First-principles data

GeNi2Zr in #194 was studied in r2SCAN meta-GGA, where its calculated bandgap equals 0.00 eV.

Within vdW-DF-cx, Bi2InS4Cl in C2/m is found to have an arithmetic mean of the Voigt and Reuss shear moduli of 30.48 GPa, an isotropic Young's modulus in the Voigt–Reuss–Hill (VRH) scheme of 77.81 GPa, a ν_VRH of 0.277, a longitudinal wave velocity of the polycrystalline aggregate of 3.986 km/s and a transverse acoustic velocity vT in polycrystalline form of 2.215 km/s.

Nb2Ni in #69 was studied in r2SCAN meta-GGA, where its cell volume per atom equals 15.4 Å^3/atom.

Within r2SCAN meta-GGA, Cu4STe5Zr2 in #8 (+1.5% equibiaxial strain in (001)) is found to have an energy relative to the unstrained structure of 3.070 meV/atom and a mean in-plane stress (negative in compression) of 1.401 GPa.

Within DFT (PBEsol), La2NbO8Ta in #3 ([100]–[010] shear strain: +0.75%) is found to have a hole conductivity effective mass (directional harmonic mean) of 1.872 m_0, an energy relative to the unstrained structure of 0.141 meV/atom and a shearing stress (τ) of 0.450 GPa.

As measured, NiFe (P4/mmm) has a volume of 11.49 Å³/atom (diffraction). Within EAM (force field), NiFe in P42/mmc (started as Pmmm) is found to have a cell volume per atom of 11.3 Å^3/atom.

Within SevenNet-l3i5 (machine-learned potential), CaOsPtSi2 in #119 is found to have a stiffness matrix element C44 of 45.30 GPa, a ν_VRH of 0.346, a longitudinal wave velocity of the polycrystalline aggregate of 4.593 km/s, a transverse acoustic velocity vT in polycrystalline form of 2.226 km/s and a θD^el of 287.8 K.

Ba2O6SeZn in #225 was studied in HSE06 hybrid DFT, where its calculated minimum direct energy gap equals 1.459 eV.

Within GW (G₀W₀@r²SCAN), GeHfS4 in #88 is found to have a calculated minimum direct energy gap of 1.581 eV.

Within HISS, Co3Zn4 in #166 (remark: doubtful: the cells may differ in a second way, such as a distortion that only some of them made, so their differences needn't come from the stated change) is found to have a cell volume per atom of 13.6 Å^3/atom.

Ti7AlN2 in Fm-3m was studied in BLYP, where its cell volume per atom equals 14.7 Å^3/atom.

Cu4FeHf in #216 was studied in mBEEF, where its net magnetization equals 0.43 Bohr magnetons per atom.

Within r2SCAN meta-GGA, As2Cs4KRb in #189 is found to have a cell volume per atom of 45.5 Å^3/atom.

Experimentally, Sn (white, tetragonal, I41/amd) has a density of 7.31 g/cm³ (298 K). bcc Sn was studied in r2SCAN meta-GGA, where its calculated density equals 7.350 g/cm³, its average nearest-neighbor distance equals 3.266 Å, its length of lattice vector a equals 3.771 Å and its d_min(Sn–any atom) equals 3.266 Å.

In the lab, HfO3Sr (perovskite) at ambient pressure shows a density of 7.74 g/cm³ (from unit-cell volume). Within r2SCAN meta-GGA, HfO3Sr in #186 (P = 15 GPa) is found to have a length of lattice vector a of 5.413 Å, a unit cell dimension c of 5.341 Å, a calculated density of 7.696 g/cm³, an average nearest-neighbor distance of 2.145 Å and a ⟨d⟩ from the Hf site to its 6 NNs of 2.050 Å.

CH3Br in #36 was studied in rVV10, where its lowest optical-branch frequency at the BZ center (negative for an imaginary mode) equals 48.97 cm⁻¹.

HgMo3 in #223 was studied in DFT (PBEsol) (remark: without LO-TO splitting), where its highest optical phonon frequency at Γ equals 212 cm⁻¹.

Au2Co7 in #162 (with the lattice vectors of Pd7Au2) was studied in HSE06 hybrid DFT, where its calculated bandgap equals 0.00 eV.

Within MACE-MPA-0 (machine-learned potential), CuAgSb2O4 in P1 is found to have a bulk modulus of 48 GPa.

Within HISS, CoCu3 in #129 is found to have a calculated bandgap of 0.00 eV.

Within HSE06+D3, CTe2 in #60 (+1.6% equibiaxial strain in (001)) is found to have a distance from carbon to the furthest atom in its first coordination sphere of 1.895 Å and an out-of-plane strain ε⊥ for the (001) orientation of -1.241 %.

Ge3Si6Sn in #160 was studied in r2SCAN meta-GGA, where its ΔHf equals 0.07 eV per atom.

An atomically thin sheet of As4S3Te3 (biaxially strained in plane by +1.5%) was studied in MACE-MPA-0 (machine-learned potential), where its energy relative to the unstrained structure equals 1.525 meV/atom and its average in-plane stress σ2D (+ tensile, − compressive) equals 0.560 N/m.

Ru3Ir in P3m1 (-1.2% biaxial strain in the (0001) plane) was studied in DFT (PBEsol), where its length of lattice vector a equals 2.668 Å, its unit cell dimension c equals 25.83 Å, its calculated density equals 15.50 g/cm³, its average nearest-neighbor distance equals 2.629 Å, its shortest Ru–X distance (X in the first shell) equals 2.596 Å and its distance from ruthenium to the furthest atom in its first coordination sphere equals 2.683 Å.